Computed values

Within PBEsol+D3(BJ), Hg2PBr (R-3m) is found to have a density of states within about 0.2 eV of the Fermi level of 0.323 states/eV per atom and a mean Fermi velocity of 6.252 10⁵ m/s.

Within GGA-PBEsol, BeSO4 (I-4) (at 4 GPa) is found to have a theoretical band gap of 7.12 eV.

Within GGA-PBEsol, BaCa2F6 (P-3m1) (P-3m1 order with 17% unlike pairs) is found to have an energy relative to the P-3m1 order with 33% unlike pairs of -3.909 meV/atom.

Within GW (G₀W₀@PBE), InGa2BN4 (Cm) (at 20 GPa) is found to have a theoretical smallest direct gap of 2.376 eV.

Within rigid-ion Morse (force field), Ge3SiO8 (C2/m) (-2.4% uniaxial strain along [100], other dimensions held) is found to have an energy relative to the unstrained cell of 7.641 meV/atom and a uniaxial stress, positive in tension of -11.44 GPa.

Within EAM (force field), Fe7Co4Ni3 (P4mm) is found to have a shear modulus (Hill average) of 56.34 GPa, a Young's modulus (Hill average) of 151.3 GPa, an elastic constant C11 of 182.9 GPa, an elastic constant C12 of 148.6 GPa, an elastic constant C13 of 148.7 GPa and an elastic constant C33 of 183.0 GPa.

hcp Y (P63/mmc) (-1.5% uniaxial strain along [11-20]) was studied in LDA (VWN), where its density of states within about 0.2 eV of the Fermi level equals 2.039 states/eV per atom and its mean Fermi velocity equals 2.495 10⁵ m/s.

NaCa2LaTi4O12 (P-42m) was studied in SevenNet-0 (machine-learned potential) (remark: without LO-TO splitting), where its highest zone-center phonon frequency equals 785 cm⁻¹.

Within optB88-vdW, Cu3Au-type TiZn3 (cell parameters taken from TiPd3) is found to have a bulk modulus of 108 GPa.

Within GGA-PBE, δ-MoN (P63mc) (ε_[0001] = +1%, uniaxial) is found to have a volume of 10.2 Å³ per atom. Experimentally, unstrained MoN (P63mc) has a volume of 10.01 Å³/atom (diffraction).

Within LDA, ScSbSTe2 (R3m) is found to have a volume of 26.1 Å³ per atom.

Within HSE06@PBE, high-temperature tetragonal NbPO5 ((001) biaxial strain, ε∥ = -3%, ε⊥ = 0) is found to have a theoretical band gap of 5.42 eV.

Within GGA-PBE, V2CO (R-3m) is found to have a density of states at the Fermi level of 0.523 states/eV per atom and a mean Fermi velocity of 4.150 10⁵ m/s.

Fe3Co2Ni (P4/mmm) was studied in GGA-PBEsol, where its density of states within about 0.2 eV of the Fermi level equals 1.057 states/eV per atom, its spin polarisation near the Fermi level equals -74.08 % and its largest spin moment on one atom equals 2.706 μB.

Heusler LaAu2In (Fm-3m) was studied in SevenNet-l3i5 (machine-learned potential), where its volume equals 23.8 Å³ per atom.

Fe3Pt6Ni2Ag (C2/m) (-1.2% (010) biaxial strain) was studied in GGA-PBE, where its lattice constant a equals 9.216 Å, its lattice constant b equals 5.594 Å, its lattice constant c equals 6.578 Å, its density equals 15.32 g/cm³, its mean distance to the nearest neighbour equals 2.636 Å and its shortest distance from Ni to its first shell of neighbours equals 2.645 Å.

MnFeNi6 (P4/mmm) (+1.5% (100) biaxial strain) was studied in GGA-PBEsol, where its volume equals 10.9 Å³ per atom.

FeCr2Se4 (C2/m) (+1.5% (010) biaxial strain) was studied in LDA, where its lattice constant a equals 12.29 Å, its lattice constant b equals 3.196 Å, its lattice constant c equals 5.997 Å, its density equals 7.441 g/cm³, its mean distance to the nearest neighbour equals 2.351 Å and its shortest distance from Se to its first shell of neighbours equals 2.332 Å. In experiments on unstrained FeCr2Se4 (monoclinic, NiAs-related, C2/m), the density is 5.71 g/cm³ (X-ray).

GaBAsSb (R3m) was studied in SevenNet-l3i5 (machine-learned potential), where its bulk modulus equals 68 GPa.

Within GGA-PBEsol, ScGaN2O8 (P-4) is found to have a lowest optical phonon at the zone centre (negative if imaginary) of -39.23 cm⁻¹.

Within GGA-PBEsol, face-centered cubic W is found to have a volume of 16.0 Å³ per atom. Measurements on W (Im-3m) find a volume of 15.85 Å³/atom (298 K, diffraction).

Within HSE06@PBE, a two-dimensional crystal of HSnPO3 (uniaxial strain of +1.5% in the sheet plane, transverse to the shortest primitive vector) is found to have an ionization potential of 6.89 eV.

MnRuGa2 (P4/mmm) was studied in PET-OMat-S (machine-learned potential), where its bulk modulus equals 116 GPa.

Within GGA-PBE, Sc4InN5 (C2/m) (remark: doubtful: it includes the strain energy of another functional's geometry) is found to have a formation energy of -1.44 eV per atom.